mercury magnesium zinc selenide Hg$_2$MgZn$_3$Se$_6$ (#8) by DFT (PBEsol) → average volume per atom 25.0 Å³ per atom
2H-WSe2 (P63/mmc) by LDA+SOC → average volume per atom 19.5 Å³ per atom [experimental value: volume 20.15 Å³/atom (diffraction)]
Al$_4$C$_2$Si (#160) by DFT (PBE) → average volume per atom 14.3 Å³ per atom
cubic CoLaO$_3$ (#221), at a pressure of 10 GPa by MACE-MPA-0 (machine-learned potential) → average volume per atom 11.0 Å³ per atom [experimental value: CoLaO3 (Pm-3m) at ambient pressure: volume 11.15 Å³/atom (diffraction)]
wurtzite MgTe (P63mc), +0.8% uniaxial strain along [0001] by DFT (PBE) → average volume per atom 34.6 Å³ per atom [experimental value: unstrained MgTe (P63mc): volume 33.00 Å³/atom (diffraction)]
tungsten molybdenum nitride WMoN$_2$ (#164), uniaxial strain ε = +0.5% along [0001] by DFT (PBEsol) → average volume per atom 9.9 Å³ per atom
calcite-type BO$_3$V by AM05 → average volume per atom 8.8 Å³ per atom [experimental value: volume 8.64 Å³/atom (diffraction)]
iridium ruthenium nickel silicide IrRuNi$_6$Si$_8$ (#6) by MACE-MPA-0 (machine-learned potential) → average volume per atom 12.7 Å³ per atom
half-Heusler MgCuBi (F-43m) by r2SCAN meta-GGA → average volume per atom 21.5 Å³ per atom
CaOsO3 (I4/mcm) by DFT (PBE) → average volume per atom 12.0 Å³ per atom
FeH$_4$MnO$_4$ (#10) by DFT-LDA (remark: not the ground state) → average volume per atom 7.6 Å³ per atom
scandium indium gallium oxide ScInGa$_2$O$_6$ (#146), uniaxial strain ε = +2% along [1$\bar{1}$00] by DFT (PBEsol) → average volume per atom 10.9 Å³ per atom
K2IrF6 (P-3m1) by optB88-vdW → average volume per atom 14.2 Å³ per atom [experimental value: volume 15.00 Å³/atom (diffraction)]
tantalum tungsten molybdenum sulfide TaWMo$_2$S$_8$ (#25), uniaxial strain ε = +1.6% along [001] by PBE+D3(BJ) → average volume per atom 17.8 Å³ per atom
tungsten molybdenum oxide WMoO$_6$ (#4) by DFT (PBEsol) → average volume per atom 13.8 Å³ per atom
niobium molybdenum ruthenium silicide Nb$_2$MoRu$_3$Si$_3$ (#38) by r2SCAN meta-GGA → average volume per atom 14.5 Å³ per atom
sodium tantalum bismuth oxide Na$_2$TaBiO$_6$ (#123), uniaxial strain ε = +1% along [100] by DFT (PBEsol) → average volume per atom 13.7 Å³ per atom
Al$_2$AsGa$_2$N$_3$ (#8), uniaxial strain ε = -1.5% along [001] by DFT (PBE) → average volume per atom 13.7 Å³ per atom
Ti2Sn (P63/mmc) by DFT (PBE) → average volume per atom 18.4 Å³ per atom [experimental value: volume 17.81 Å³/atom (diffraction)]
titanium tantalum nitride TiTaN (#65) by DFT (PBE) → average volume per atom 13.0 Å³ per atom
barium strontium titanium oxide BaSr$_2$Ti$_3$O$_9$ (#164), (0001)-plane biaxial strain: +0.5% by rigid-ion Morse (force field) → average volume per atom 12.4 Å³ per atom
tantalum niobium germanide TaNbGe (#156) by DFT (PBEsol) → average volume per atom 18.0 Å³ per atom
1T-PtSe2 (P-3m1), -2% biaxial strain in the (0001) plane by vdW-DF-cx → average volume per atom 19.9 Å³ per atom [experimental value: unstrained PtSe2 (P-3m1): volume 20.18 Å³/atom (diffraction)]
rock-salt NTi (#225) by rSCAN → average volume per atom 9.5 Å³ per atom [experimental value: volume 9.49 Å³/atom (diffraction)]
K2TaNbS6 (P4/mmm) by WC → average volume per atom 22.4 Å³ per atom
CHg$_2$Na$_2$S (#187) by vdW-DF-cx → average volume per atom 20.2 Å³ per atom
lithium nickel oxide LiNiO$_2$ (#74) by PET-OMat-S (machine-learned potential) → average volume per atom 8.5 Å³ per atom
copper tantalum sulfide CuTaS$_3$ (#62), (001)-plane biaxial strain: +1% by DFT (PBEsol) → average volume per atom 19.2 Å³ per atom [experimental value: unstrained CuTaS3 (Pnma): volume 19.80 Å³/atom (diffraction)]
CoGeNiSi (#4) by MACE-MPA-0 (machine-learned potential) → average volume per atom 11.7 Å³ per atom
CNNbTi (#123) by rev-vdW-DF2 → average volume per atom 10.4 Å³ per atom
Cd3ZnS2Se2 (Pm), -0.75% uniaxial strain along [010] by Stillinger-Weber (force field) → average volume per atom 24.8 Å³ per atom
SiSn (#15), (001)-plane biaxial strain: -0.5% by MACE-MPA-0 (machine-learned potential) → average volume per atom 27.0 Å³ per atom